With HSE06 hybrid DFT, we obtain for CsLiTeCl6 [P312] a theoretical widest gap near the Fermi level of 3.907 eV and a theoretical gap between filled and empty levels of 3.907 eV.
With r2SCAN+rVV10, we obtain for neutral antisite Se on the Sb sublattice in Sn2Sb2Se5 [P-3m1] (36-atom simulation cell) a theoretical widest gap near the Fermi level of 0.356 eV and a theoretical gap between filled and empty levels of 0.000 eV.
Calculations on a P atom occupying a N lattice site in zinc blende boron nitride (1/27 substitution) with HSE06@PBE yield a theoretical widest gap near the Fermi level of 4.937 eV and a theoretical gap between filled and empty levels of 4.937 eV. Experiment gives undoped BN (cubic, F-43m) a band gap of 6.0 eV.
Calculations on HgZn2Te3 [Cm] with OFR2 yield a theoretical widest gap near the Fermi level of 0.598 eV and a theoretical gap between filled and empty levels of 0.598 eV.
Calculations on Gd2SCl4 [C2/c] with HSE06 hybrid DFT yield a theoretical widest gap near the Fermi level of 4.456 eV, a theoretical gap between filled and empty levels of 4.456 eV and a largest spin moment on one atom of 7.008 μB.
With RS-DDH, we obtain for an In atom occupying an Ag lattice site (site 2 of 2) in Ag3PSe4 [Pmn2_1] (1/12 substitution) a theoretical widest gap near the Fermi level of 1.379 eV and a theoretical gap between filled and empty levels of 1.379 eV.
With HSE06 hybrid DFT, we obtain for Sn4Ge2STe5 [P3m1] a theoretical widest gap near the Fermi level of 0.477 eV and a theoretical gap between filled and empty levels of 0.477 eV.
Calculations on CaMn2As2 [P-3m1] with PBE0 yield a theoretical widest gap near the Fermi level of 1.792 eV, a theoretical gap between filled and empty levels of 1.792 eV and a largest spin moment on one atom of 4.445 μB.
Calculations on LaBSiO5 stillwellite [P3_1] with DFT (PBEsol) yield a theoretical widest gap near the Fermi level of 4.426 eV and a theoretical gap between filled and empty levels of 4.426 eV.
With HSE06 hybrid DFT, we obtain for a neutral Zn vacancy (site 1 of 3) in Zn3Al2O6 [R3m] (44-atom cell) a theoretical widest gap near the Fermi level of 2.697 eV, a theoretical gap between filled and empty levels of 0.586 eV, a net spin moment of the cell of 2 μB and a largest spin moment on one atom of 0.576 μB.
Calculations on a 2D slab of ZrTiS4 with TASK yield a theoretical widest gap near the Fermi level of 1.103 eV and a theoretical gap between filled and empty levels of 1.103 eV.
Calculations on Si2CN4 [Pc] with B1WC yield a theoretical widest gap near the Fermi level of 5.679 eV and a theoretical gap between filled and empty levels of 5.679 eV.
With HSE06 hybrid DFT, we obtain for a Ga atom occupying a Zn lattice site in ZnIn3AsTe4 [P1] (1/4 substitution) a theoretical widest gap near the Fermi level of 1.245 eV and a theoretical gap between filled and empty levels of 0.000 eV.
Calculations on a Pb atom occupying an In lattice site in a sheet of InSbSe3 (25% Pb-doped) with HSE06 hybrid DFT (remark: doubtful) yield a theoretical widest gap near the Fermi level of 0.734 eV, a net spin moment of the cell of 0.500 μB and a largest spin moment on one atom of 0.075 μB.
Calculations on a vanadium atom occupying a S lattice site in gallium(II) sulfide (GaS) [R-3m] (12.5% V-doped) with HSE06+D3(BJ) (remark: doubtful: the moment doesn't fit the electron count, so bands are partly filled on this k-mesh) yield a theoretical widest gap near the Fermi level of 0.264 eV, a theoretical gap between filled and empty levels of 0.000 eV, a net spin moment of the cell of 2.778 μB and a largest spin moment on one atom of 2.533 μB. When GaS (3-layer polytype, R-3m) is measured, the band gap is 2.55 eV (film, room-temperature photoluminescence).
With evGW0@r2SCAN, we obtain for Te substituting for I in Zn2NI [Pnma] (1 in 8) a theoretical widest gap near the Fermi level of 1.416 eV and a theoretical gap between filled and empty levels of 1.416 eV.
Calculations on Ag substituting for Mg in MgIn2O4 [Imma] (1 in 4) with DD-r2SCANH (remark: doubtful) yield a theoretical widest gap near the Fermi level of 2.471 eV.
With DFT (PBEsol), we obtain for an O atom occupying a F lattice site in Fr2RbLuF6 [Fm-3m] (1/18 substitution) (remark: doubtful) a theoretical widest gap near the Fermi level of 3.646 eV.
Calculations on In3Ga5P7As [Cm] with HLE16 yield a theoretical widest gap near the Fermi level of 1.417 eV and a theoretical gap between filled and empty levels of 1.417 eV.
Calculations on a vanadium atom occupying a Ta lattice site in M'-type yttrium tantalate (1/4 substitution) with GW (G0W0 from r2SCAN) yield a theoretical widest gap near the Fermi level of 4.646 eV and a theoretical gap between filled and empty levels of 4.646 eV. Measurements on YTaO4 (P2/c) find an optical gap of 5.1 eV (at an unstated temperature, from absorption and luminescence, on a powder).
Calculations on Al2BiSbO8 [Cmmm] with DFT (PBEsol) yield a theoretical widest gap near the Fermi level of 0.899 eV and a theoretical gap between filled and empty levels of 0.396 eV.
Calculations on a Se atom occupying a Te lattice site in a sheet of tungsten ditelluride (WTe2) (4.17% Se-doped) with HSE06 hybrid DFT (remark: doubtful) yield a theoretical widest gap near the Fermi level of 1.555 eV and a theoretical gap between filled and empty levels of 1.555 eV.
Calculations on Ga5P4Sb [Cm] with DFT-LDA yield a theoretical widest gap near the Fermi level of 0.722 eV and a theoretical gap between filled and empty levels of 0.722 eV.
Calculations on cesium tetrachloroaluminate (CsAlCl4) [Pnma] with evGW0@r2SCAN yield a theoretical widest gap near the Fermi level of 8.795 eV and a theoretical gap between filled and empty levels of 8.795 eV.
With HSE06 hybrid DFT, we obtain for a Sb atom occupying a Te lattice site (next to 3 Cu and 1 V) in Cu6TaVTe8 [P-4m2] (12.5% Sb-doped) a theoretical widest gap near the Fermi level of 1.087 eV and a theoretical gap between filled and empty levels of 0.000 eV.
With MN15, we obtain for Hf2PtS4Se2 [P3m1] a theoretical widest gap near the Fermi level of 2.541 eV and a theoretical gap between filled and empty levels of 2.541 eV.
Calculations on In substituting for V in scheelite-type YVO4 [I41/a] (1 in 4) with GW (G0W0 from r2SCAN) yield a theoretical widest gap near the Fermi level of 2.560 eV and a theoretical gap between filled and empty levels of 1.617 eV. Measurements on undoped YVO4 (I41/amd) find a band gap of 3.5 eV (host of activated phosphor).
With revTPSS, we obtain for a neutral Te vacancy (site 4 of 6) in Cd2ZnTe3 [Pm] (24-atom cell) a theoretical widest gap near the Fermi level of 0.847 eV and a theoretical gap between filled and empty levels of 0.847 eV.
With r2SCAN meta-GGA, we obtain for the neutral Cd vacancy (site 1 of 3) in MgCd3Te4 [Pm] (32-atom simulation cell) (remark: doubtful: the moment doesn't fit the electron count, so bands are partly filled on this k-mesh) a theoretical widest gap near the Fermi level of 1.545 eV and a theoretical gap between filled and empty levels of 0.000 eV.
With r2SCAN50, we obtain for the neutral Ni vacancy (site 4 of 4) in NiTeO2 [P1] (32-atom simulation cell) a theoretical widest gap near the Fermi level of 3.995 eV, a theoretical gap between filled and empty levels of 3.995 eV, a net spin moment of the cell of 2 μB and a largest spin moment on one atom of 1.771 μB.
Calculations on stannite-type silver zinc tin sulfide with vdW-DF3-opt1 (remark: doubtful) yield a theoretical widest gap near the Fermi level of 0.201 eV.
With HSE06+D3(BJ), we obtain for a Te atom occupying a S lattice site (next to 3 Ga) in Ga7AlSe6S2 [P3m1] (1/6 substitution) a theoretical widest gap near the Fermi level of 1.596 eV and a theoretical gap between filled and empty levels of 1.596 eV.